Computed values

LiCuMo2N4 (space group R3m) by r²SCAN+rVV10 -> mean atomic volume 9.8 Å³ per atom
tristrontium tungstate (space group #14) by r²SCANh -> mean atomic volume 14.7 Å³ per atom
Mg3InN (space group #221) by r²SCAN -> mean atomic volume 16.6 Å³ per atom
LiLa2Mg3 (space group R-3m) by r²SCAN -> mean atomic volume 27.9 Å³ per atom
NiHf3S6 (space group #148) by r²SCAN -> mean atomic volume 19.2 Å³ per atom
scrutinyite-type tin dioxide by r²SCAN -> mean atomic volume 11.9 Å³ per atom; vs measured: SnO2 (P42/mnm): volume = 11.92 Å³/atom (diffraction)
potassium lanthanum tungstate (space group #82) by r²SCAN -> mean atomic volume 14.8 Å³ per atom
CaCeP2 (space group #141) by r²SCAN -> mean atomic volume 24.6 Å³ per atom
Be3MoN4 (space group #31) by r²SCAN -> mean atomic volume 8.8 Å³ per atom
Sr4Bi3PaO12 (space group #2) by HSE -> mean atomic volume 15.7 Å³ per atom
rock-salt thallium(I) bromide by r²SCAN -> mean atomic volume 37.3 Å³ per atom; vs measured: TlBr (Pm-3m): volume = 31.52 Å³/atom (diffraction)
ScOF (space group P-6m2) by r²SCAN -> mean atomic volume 14.3 Å³ per atom; vs measured: ScOF (P21/c): volume = 11.46 Å³/atom (diffraction)
Ba2CuO3 (space group #71) by r²SCAN+U -> mean atomic volume 17.1 Å³ per atom
ZnBeO2 (space group #33) by r²SCAN -> mean atomic volume 9.0 Å³ per atom
Mg3Se2S (space group #194) by r²SCAN+rVV10 -> mean atomic volume 19.4 Å³ per atom
Sc3Zr2N5 (space group #166) by r²SCAN -> mean atomic volume 11.6 Å³ per atom
NiCu2Al6 (space group #139) by r²SCAN -> mean atomic volume 15.4 Å³ per atom
Na2AgPS4 (space group I-4) by r²SCAN -> mean atomic volume 22.2 Å³ per atom
Sc2VRu3 (space group #194) by r²SCAN -> mean atomic volume 16.0 Å³ per atom
molybdenum(VI) oxide (space group #5) by r²SCAN+U -> mean atomic volume 13.7 Å³ per atom; vs measured: MoO3 (Pnma): volume = 12.69 Å³/atom (diffraction)
Rb2W3Mo3Te3Se3 (space group #174) by r²SCAN -> mean atomic volume 27.1 Å³ per atom
TiTa3W9Ru2 (space group #107) by r²SCAN -> mean atomic volume 15.9 Å³ per atom
Ra3PbO (space group #194) by r²SCAN+rVV10 -> mean atomic volume 36.1 Å³ per atom
Hf2NH2 (space group #164) by GGA-PBEsol -> mean atomic volume 9.6 Å³ per atom